First-principles data

crystal & space group & system & experimental value & functional & remark & result \\
\hline
Rb2Cu2SSe & Amm2 & on the lattice of Cs2Cu2SSe & - & HSE06 hybrid DFT & - & calculated E$_g$ (direct) 2.530 eV \\
tetragonal Hf$_2$RhZn & P4/mmm & - & - & PET-OMAD-S (machine-learned potential) & - & wavenumber of the lowest-lying optical phonon at the Brillouin zone centre (negative if imaginary) 82.48 cm⁻¹ \\
Hf2TiSnC4 & P3m1 & - & - & r2SCAN meta-GGA & - & wavenumber of the lowest-lying optical phonon at the Brillouin zone centre (negative if imaginary) 68.19 cm⁻¹; average κ$_L$ at room temperature 41.97 W/(m K); lattice thermal conductivity κ$_⊥$ (normal to c) at room temperature 53.85 W/(m K); lattice thermal conductivity κ$_L$ along c at room temperature 18.22 W/(m K); isotopically pure lattice thermal conductivity κ$_{pure}$ at room temperature, averaged over x, y and z 46.72 W/(m K) \\
ReRh2 & Cmcm & -2% biaxial strain in the (010) plane & - & SevenNet-0 (machine-learned potential) & - & V/N 14.3 Å³ per atom \\
orthorhombic IrCuGaAl & Cmme & - & - & HSE06 hybrid DFT & - & near-Fermi-level density of states (DOS, window half-width ≈ 0.2 eV) 0.062 states/eV per atom \\
L12 MnNi3 & Pm-3m & +1.6% biaxial strain in the (001) plane & unstrained MnNi3 (Pm-3m): volume 11.60 Å³/atom (diffraction) & HSE06 hybrid DFT & - & V/N 11.7 Å³ per atom \\
hexagonal CuAl$_5$ & P$\bar{6}$2m & - & - & DFT (PBEsol) & - & V/N 15.3 Å³ per atom \\
tetragonal Ni$_5$Ag & P4/mmm & constrained to the Ni$_5$Cu lattice & - & r2SCAN meta-GGA & without LO-TO splitting & highest phonon wavenumber at q = 0 (without LO–TO splitting) 337 cm⁻¹ \\